DFT results

spinel ZnGa2O4 [Fd-3m], As substituting for O, 1 in 16 by vdW-DF3-opt2 (remark: doubtful) → computed widest gap near the Fermi level 0.614 eV
ilmenite MgTiO3, Sn_{Mg}, 1-in-8 replacement by DFT-HSE06 → computed widest gap near the Fermi level 2.951 eV, computed gap between filled and empty levels 2.245 eV; vs experiment: undoped MgTiO3 (R-3): band gap = 3.7 eV (298 K)
ordered Sc0.375Ga0.375Al0.25N [Cmm2] by DFT (LDA) → computed widest gap near the Fermi level 2.416 eV, computed gap between filled and empty levels 2.416 eV
SrCaSn2Te4 [P2/m], Ge substituting for Sn (site 1 of 2), 1 in 8 by DFT-PBEsol → computed widest gap near the Fermi level 1.016 eV, computed gap between filled and empty levels 1.016 eV
RbAuCl4 [C2/c], Se substituting for Cl (4-fold site), 1 in 24 by WC (remark: doubtful) → computed widest gap near the Fermi level 0.538 eV; vs experiment: undoped RbAuCl4 (layered ABX4 type, monoclinic, C2/c): optical gap = 2.37 eV (powder absorption spectroscopy)
Ti2Si3C5 [I-4m2] by DD-r2SCANH → computed widest gap near the Fermi level 1.041 eV, computed gap between filled and empty levels 1.041 eV
In2GaAl3N6 [Pm] by BEEF-vdW → computed widest gap near the Fermi level 1.488 eV, computed gap between filled and empty levels 1.488 eV
two-layer pseudowollastonite (CaSiO3) by HISS → computed widest gap near the Fermi level 7.512 eV, computed gap between filled and empty levels 7.512 eV
SbSeCl, S_{Cl} in a sheet, 1-in-12 replacement by MS1 → computed widest gap near the Fermi level 1.351 eV, computed gap between filled and empty levels 0.000 eV
ordered AlP0.2As0.4Sb0.4 [R3m], neutral V_{Al} (site 4 of 5), 70 atoms per supercell by DFT-PBEsol (remark: doubtful: the moment doesn't fit the electron count, so bands are partly filled on this k-mesh) → computed widest gap near the Fermi level 0.619 eV, computed gap between filled and empty levels 0.000 eV
ZrW2O8 [Pmn2_1] by SCAN0 → computed widest gap near the Fermi level 6.109 eV, computed gap between filled and empty levels 6.109 eV; vs experiment: ZrW2O8 (P213): band gap = 4.0 eV
Ga6AlP2As5 [Cm], Sb substituting for P (next to 1 Al and 3 Ga), 1 in 6 by mTASK → computed widest gap near the Fermi level 2.071 eV, computed gap between filled and empty levels 2.071 eV
In6AlP5Sb2 [P1], neutral O_{i}, 28 atoms per supercell by DFT-HSE06 → computed widest gap near the Fermi level 1.000 eV, computed gap between filled and empty levels 1.000 eV
Y3NiAlS7 [P6_3], Cl_{S} (site 3 of 3), 1-in-14 replacement by r2SCAN0 (remark: doubtful) → computed widest gap near the Fermi level 2.515 eV
RaGa2SiSe6 [P1] by HSEsol → computed widest gap near the Fermi level 3.126 eV, computed gap between filled and empty levels 3.126 eV
CsRb2Ag3Bi2 [R-3m], neutral H_{i}, 32 atoms per supercell by DFT-HSE06 → computed widest gap near the Fermi level 0.809 eV, computed gap between filled and empty levels 0.000 eV
SrPdF6 [R-3] by DFT (LDA) → computed widest gap near the Fermi level 2.132 eV, computed gap between filled and empty levels 2.132 eV
rock-salt PbTe [Fm-3m] by mBJ → computed widest gap near the Fermi level 1.216 eV, computed gap between filled and empty levels 1.216 eV; vs experiment: band gap = 0.32 eV (rock salt, 300 K)
MgZn2WN4 [I-42m], Ga substituting for Mg, 1 in 5 by DFT-HSE06 → computed widest gap near the Fermi level 3.553 eV, computed gap between filled and empty levels 0.000 eV
AlB2N2P [I-4m2], Sn substituting for Al, 20% Sn by DFT-HSE06 → computed widest gap near the Fermi level 1.547 eV, computed gap between filled and empty levels 0.000 eV
ordered YSc0.5Ga0.5N2 [C2/m], neutral V_{Y}, 32 atoms per supercell by DFT-HSE06 (remark: doubtful: the moment doesn't fit the electron count, so bands are partly filled on this k-mesh) → computed widest gap near the Fermi level 0.775 eV, computed gap between filled and empty levels 0.000 eV, net spin moment of the cell 2.75 μB, largest spin moment on one atom 0.687 μB
Mo2Se3Te [R3m], neutral Se vacancy (site 1 of 3), 24-atom cell by DFT-HSE06 → computed widest gap near the Fermi level 0.428 eV, computed gap between filled and empty levels 0.428 eV; vs experiment: Mo2Se3Te (alloy, P63/mmc): optical gap = 1.42 eV (1 layer, photoluminescence peak)
KLiRhF6 [P312] by B1WC → computed widest gap near the Fermi level 2.238 eV, computed gap between filled and empty levels 1.808 eV, largest spin moment on one atom 0.762 μB
YSc3In2N6 [C2] by DFT-HSE06 → computed widest gap near the Fermi level 2.589 eV, computed gap between filled and empty levels 2.589 eV